First-principles data

AlIn$_{5}$ (Cmmm) by DFT-HSE06 → calculated band gap 0.00 eV
cadmium(II) fluoride (P4$_{2}$/mnm), (110) surface, 10.8 Å film by HSEsol+SOC → calculated band gap 4.37 eV [experimental value: bulk CdF2 (Fm-3m): band gap 8.0 eV (approximate)]
SnPb$_{2}$STe$_{2}$ (P3m1) by HISS → calculated band gap 0.83 eV
B2 ScIr (Pm-3m), (110) surface, 9.0 Å film by DFT-r2SCAN → calculated band gap 0.00 eV
AlCu3 (Pmmn) by SOGGA → calculated band gap 0.00 eV
CdPb$_{4}$STe$_{4}$ (R$\bar{3}$m) by DFT-HSE06 → calculated band gap 0.88 eV
Ba3In2Ge4 (C2/m), (001) surface, 17.4 Å film by DFT-r2SCAN → calculated band gap 0.00 eV
BaCuSF (P4/nmm), (100) surface, 16.1 Å film by N12-SX → calculated band gap 2.44 eV [experimental value: bulk BaCuSF (P4/nmm): optical gap 3.2 eV (at about 300 K)]